Computed values

| formula | space group | case | method | result | lab value |
|---|---|---|---|---|---|
| trigonal GeSiC | P3m1 | -3% uniaxial deformation along [0001] | LDA | electronic density of states near the Fermi level (within about 0.2 eV) 0.179 states/eV per atom | - |
| AgZrPd2 | P4/mmm | on the lattice of MgZrPd2 | r²SCAN | electronic density of states near the Fermi level (within about 0.2 eV) 0.607 states/eV per atom; mean Fermi speed 4.404 10⁵ m/s | - |
| YAg2In | Fm-3m | - | HSE06 | electronic density of states near the Fermi level (within about 0.2 eV) 0.280 states/eV per atom; mean Fermi speed 8.674 10⁵ m/s | - |
| tetragonal Ti<sub>4</sub>CuZn | P4/mmm | - | GGA-PBEsol | electronic density of states near the Fermi level (within about 0.2 eV) 0.884 states/eV per atom; modulus of rigidity (Hill average) 49.13 GPa; aggregate Young's modulus Y (VRH) 130.8 GPa; C11 193.6 GPa; C12 67.61 GPa; C13 122.7 GPa | - |
| rhombohedral SrCaF<sub>2</sub> | R-3m | - | r²SCAN | electronic density of states near the Fermi level (within about 0.2 eV) 0.207 states/eV per atom | - |
| Ag2InSnSb2 | R3m | -1.5% uniaxial strain along [0001] | BEEF-vdW | electronic density of states near the Fermi level (within about 0.2 eV) 0.438 states/eV per atom; total energy per atom referenced to zero strain 0.191 meV/atom; uniaxial tensile stress (negative in compression) -0.299 GPa | - |
| AlInGa2N2As2 | Pm | +4.5% biaxial strain in the (001) plane | GGA-PBEsol | electronic density of states near the Fermi level (within about 0.2 eV) 0.026 states/eV per atom; total energy per atom referenced to zero strain 40.26 meV/atom; average in-plane stress (tensile positive) 7.989 GPa | - |
| hexagonal Nb<sub>4</sub>B<sub>2</sub>SnP | P-6m2 | - | WC | electronic density of states near the Fermi level (within about 0.2 eV) 0.387 states/eV per atom | - |
| BaHgBiH | P4/nmm | - | mBEEF | electronic density of states near the Fermi level (within about 0.2 eV) 0.202 states/eV per atom | - |
| tetragonal iron diphosphide | I4/mcm | - | HSE06 | electronic density of states near the Fermi level (within about 0.2 eV) 0.346 states/eV per atom | - |
| Pb2FeO2F2 | I4/mmm | - | r²SCAN-L | electronic density of states near the Fermi level (within about 0.2 eV) 0.241 states/eV per atom; spin polarisation near the Fermi level -73.28 %; largest single-site spin moment (m<sub>max</sub>) 3.283 Bohr magnetons | - |
| orthorhombic NbMo<sub>3</sub>CN | Imm2 | - | MS-B86bl | electronic density of states near the Fermi level (within about 0.2 eV) 0.399 states/eV per atom | - |
| tetragonal SRO | I4/mcm | under biaxial strain of +1% in the (110) plane, other dimensions fixed | TASK | electronic density of states near the Fermi level (within about 0.2 eV) 0.277 states/eV per atom; spin polarisation near the Fermi level -68.64 %; largest single-site spin moment (m<sub>max</sub>) 1.630 Bohr magnetons | unstrained SrRuO3 (Pnma): ordered moment 1.4 μB (for Ru, neutron powder diffraction) |
| tetragonal Pt<sub>2</sub>AuCu<sub>5</sub> | I4/mmm | - | vdW-DF-cx | electronic density of states near the Fermi level (within about 0.2 eV) 0.353 states/eV per atom | - |
| monoclinic PdPt<sub>3</sub>Te<sub>4</sub> | C2/m | - | GGA-PBEsol | electronic density of states near the Fermi level (within about 0.2 eV) 0.544 states/eV per atom | - |
| cubic Mn<sub>2</sub>CoSn | F-43m | -2.4% uniaxial deformation along [111] | optB88-vdW | electronic density of states near the Fermi level (within about 0.2 eV) 1.343 states/eV per atom; mean Fermi speed 2.004 10⁵ m/s; spin polarisation near the Fermi level -54.61 %; largest single-site spin moment (m<sub>max</sub>) 3.093 Bohr magnetons | - |